Task: estimate the MACE-MPA-0 (machine-learned potential) result for MgLa2GeO6 (C2/m).
Answer: atomic volume 12.1 Å³ per atom

Q: What does r2SCAN give for Hf2Zr2O (P4/mmm)?
A: The atomic volume is 18.5 Å³ per atom.

Q: What does BEEF-vdW give for LaBiRuAlO6 (R3) (at 3 GPa)?
A: The atomic volume is 11.9 Å³ per atom.

Task: estimate the HSEsol result for Hf4W (I4/m).
Answer: atomic volume 20.8 Å³ per atom

Q: What does HSE06 give for SrCuO2 (Cmcm)?
A: The atomic volume is 13.9 Å³ per atom.

Task: estimate the MACE-MPA-0+D3(BJ) (machine-learned potential) result for ordered Ga0.5Al0.5BSb2 (Amm2).
Answer: atomic volume 22.9 Å³ per atom

Task: estimate the EAM (force field) result for Al2WMo (Fm-3m).
Answer: atomic volume 16.3 Å³ per atom

Q: What does TPSS give for rocksalt titanium(III) nitride (Fm-3m)?
A: The atomic volume is 9.6 Å³ per atom.
In the lab, TiN (Fm-3m) shows a volume of 9.51 Å³/atom (diffraction).